Compound, Symmetry, Case, Method, Remark, Result, experimental value
CaRu₂BSi₂, "P4/mmm, No. 123", -, MVS, -, DOS near E_F (about ±0.2 eV) 0.301 states/eV per atom, -
V₂Se, "P4/nmm, No. 129", +1.6% uniaxial strain along [001], rev-vdW-DF2, -, DOS near E_F (about ±0.2 eV) 0.852 states/eV per atom; strain energy E_s 0.855 meV/atom; uniaxial stress σ (positive in tension) 1.018 GPa, -
Pb₃SeOI₂, "Cm, No. 8", -, PBEsol, -, ΔH_f -0.74 eV atom⁻¹, -
V2Pt3, Immm, "+3% biaxial strain in the (100) plane, other dimensions held", r2SCAN, -, mean NN distance 2.703 angstrom; minimum first-shell coordination distance d_min of Pt 2.701 angstrom; distance from Pt to its farthest first-shell neighbor 2.872 angstrom, -
In3PtAu2, P4/mmm, on the lattice of Mg3PtAu2, OFR2, -, DOS near E_F (about ±0.2 eV) 0.263 states/eV per atom, -
Rb2MgCl2Br2, I4/mmm, -, r2SCAN, without LO-TO splitting, highest Γ-point phonon frequency 257 cm-1, -
CoNi₂Si₂, "I4/mmm, No. 139", -, PBEsol+SOC, -, DOS near E_F (about ±0.2 eV) 0.768 states/eV per atom; maximum local spin moment 0.906 Bohr magnetons; max. abs. orbital moment on a single atom 0.057 Bohr magnetons, -
ordered Hg₀.₂₅Zn₀.₇₅S₀.₂₅Te₀.₇₅, "R3m, No. 160", +0.75% biaxial strain in the (0001) plane, r2SCAN, -, (0001) out-of-plane strain -0.462 %, -
Mg₄CuSe₅, "Immm, No. 71", -, PBEsol+DMFT, -, largest local d moment surviving at long times in the paramagnet 0.013 Bohr magnetons; max. instantaneous d moment 0.269 Bohr magnetons; quasiparticle mass enhancement 1.001, -
TaCrIr₆, "P4/mmm, No. 123", -, revTPSS, doubtful, refractive index at 589 nm 4.602, -
MnB4, Immm, -, PET-OMat-S (machine-learned potential), -, volume per atom 7.3 Å³/atom, MnB4 (C2/m): volume = 7.33 Å³/atom (diffraction)
Au₂GaSb₂, "Cmc2₁, No. 36", -, SevenNet-l3i5 (machine-learned potential), -, volume per atom 25.4 Å³/atom, -
La₂ScAlO₆, "C2/m, No. 12", -, LDA, -, calculated band gap E_g 3.86 eV, -
SrPb₅Te₆, "C2/m, No. 12", -, PBEsol, -, ΔH_f -0.58 eV atom⁻¹, -
Ca5Ga2P4, Cmce, at 2 GPa, PBEsol, -, DOS near E_F (about ±0.4 eV) 0.215 states/eV per atom, -
CaCuAuSn₂, "P1̄, No. 2", -, r2SCAN, -, volume per atom 22.8 Å³/atom, -
ordered PbS₀.₈Se₀.₂, "I4/m, No. 87", -, PBEsol, -, Voigt–Reuss–Hill shear modulus 32.11 GPa; E_Hill 81.50 GPa; c11 129.3 GPa; c12 31.77 GPa; c13 15.01 GPa, -
bismuthinite (bismuth(III) sulfide), -, -3% uniaxial strain along [001], M06, -, calculated band gap E_g 2.74 eV, unstrained Bi2S3 (Pnma): band gap = 1.33 eV
Ba4HgPb2, R-3m, -, MS2, doubtful: it includes the strain energy of another functional's geometry, ΔH_f -0.59 eV atom⁻¹, -
NbCr₃C₄, "Pm3̄m, No. 221", -, SCAN+rVV10, -, magnetic moment per atom 0.81 Bohr magnetons per atom, -
W2Co2Ni3, Cmmm, spins 120° spiral, PBEsol, -, magnetic moment per atom 0.00 Bohr magnetons per atom, -
GeNi₆Ga, "P4/mmm, No. 123", -, r2SCAN, -, magnetic moment per atom 0.17 Bohr magnetons per atom, -
CdIrNiGa, "F4̄3m, No. 216", -, PBEsol, -, minimum optical phonon frequency ω_min at the Γ point (imaginary modes negative) 127.3 cm-1, -
Hf₂TiSSe₅, "P3m1, No. 156", "+1.5% biaxial strain in the (0001) plane, other dimensions held", r²SCAN+D3(BJ), -, strain energy E_s 4.629 meV/atom; mean in-plane stress (negative in compression) 2.209 GPa, -